First-principles data

Q: What does HSE06 give for the tetragonal Ca4Ir(001) surface (space group I4_1/amd) (8.1 Å thick)?
A: The average DOS within approximately ±0.4 eV of the Fermi level is 0.551 states/eV per atom.

Task: estimate the PBEsol result for Al substituting for Zn (3-fold site) in MgZn2WO6 (space group R3) (1 in 8).
Answer: substitution energy E_sub -2.59 eV

Task: estimate the PET-MAD-S 1.6 (machine-learned potential) result for the monoclinic Y3Cu4Zn2(110) surface (space group C2/m) (7.8 Å thick).
Answer: specific surface energy 1.27 J/m2

Q: What does r2SCAN give for trigonal Mg2In7 (space group P-31m)?
A: The atomic volume is 25.0 A^3/atom.

Q: What does PBEsol give for the tetragonal NbRu2Fe(110) surface (space group P4/mmm) (11.0 Å thick)?
A: The specific surface energy is 2.50 J/m2.

Task: estimate the PBEsol result for neutral interstitial K in tetragonal K4OBr2 (space group I4/mmm) (relative to the pure elements, supercell of 35 atoms).
Answer: defect formation energy 1.08 eV

Q: What does PBEsol give for Pd7Cu2 (space group C2/m)?
A: The atomic volume is 13.9 A^3/atom.

Task: estimate the PET-OMAD-S (machine-learned potential) result for tetragonal TiHfCN (space group P4/mmm).
Answer: ΔHf -1.49 eV/atom

Task: estimate the OFR2 result for a neutral V vacancy (site 3 of 4) in Ta3V8Au (space group P3m1) (36-atom cell, from the pure elements) (remark: doubtful: it includes the strain energy of another functional's geometry).
Answer: defect formation energy 2.51 eV

Task: estimate the HSE06 result for SrAgAuSnSe4 (space group C2).
Answer: a-axis length 10.40 Å, b lattice parameter 7.969 Å, c-axis length 7.024 Å, density 5.984 g/cm³, average nearest-neighbor distance ⟨dNN⟩ 2.580 Å and mean bond length at the Sr site for 8-fold coordination 3.452 Å

Task: estimate the HSE06 result for W substituting for Sc (next to 3 C) in Sc3GaCN (space group P-3m1) (1 in 18).
Answer: average DOS within approximately ±0.4 eV of the Fermi level 0.213 states/eV per atom

Task: estimate the PBEsol result for trigonal CaMg2P2O8 (space group P-3).
Answer: electron band mass 0.50 m_e

Task: estimate the MS0 result for the orthorhombic In2CrTeO8(010) surface (space group Cmmm) (3.4 Å thick).
Answer: EA 5.85 eV

Task: estimate the PET-OMat-S (machine-learned potential) result for tetragonal HfCo4As2 (space group P4_2/mnm) (remark: without LO-TO splitting).
Answer: highest optical phonon frequency at Γ 324 cm⁻¹

Q: What does LDA give for a Li substitutional on W in β-WP2 (doped with 25% lithium)?
A: The average DOS within approximately ±0.4 eV of the Fermi level is 0.261 states/eV per atom.

Task: estimate the HSE06 result for a thin (001)-oriented layer of Pd3AuSn (about 9 Å thick, orientation given in the ordered crystal's axes, with antimony in place of the outermost tin).
Answer: calculated E_gap 0.00 eV

Q: What does rVV10 give for the neutral Pt vacancy (next to 4 Se and 2 Te) in monoclinic ordered PtS0.4Se1.2Te0.4 (space group Cm) (supercell of 30 atoms)?
A: The average DOS within approximately ±0.4 eV of the Fermi level is 0.364 states/eV per atom.

Q: What does r2SCAN give for neutral Bi on the Pt site in hexagonal Pt2SnBi (space group P-6m2) (supercell of 32 atoms)?
A: The average DOS within approximately ±0.4 eV of the Fermi level is 0.411 states/eV per atom.

Task: estimate the PET-OMat-S (machine-learned potential) result for orthorhombic WPt2Cu (space group Cmmm).
Answer: atomic volume 14.7 A^3/atom

Q: What does HSE06 give for a 2D slab of hexagonal MoTe2 (space group P-6m2) (3 ML) (remark: doubtful)?
A: The EA is 3.79 eV.
Experimentally, MoTe2 (P63/mmc) has an electron affinity of 4.14 eV (film, 5.6 nm, UPS valence edge combined with the Tauc gap).

Task: estimate the HISS result for the rhombohedral MgNiO3(0001) surface (space group R-3) (18.0 Å thick) (remark: doubtful: the cell may not be fully relaxed).
Answer: calculated E_gap 3.31 eV

Q: What does optPBE-vdW give for monoclinic CoSb2 (space group P21/c) (remark: doubtful: it includes the strain energy of another functional's geometry)?
A: The ΔHf is -0.13 eV/atom.
Experiment gives it a formation enthalpy of -13 kcal/mol (single crystal, 298 K).

Q: What does r2SCAN+SOC give for tetragonal CaMgAu2 (space group P4/mmm)?
A: The average DOS within approximately ±0.2 eV of the Fermi level is 0.365 states/eV per atom and the mean magnitude of the group velocity on the Fermi surface is 8.325 10⁵ m/s.

Q: What does PBEsol give for the (10-10) surface of Ti3Pd3Ge2Si (space group P-62m) (22.6 Å film)?
A: The specific surface energy is 2.24 J/m2.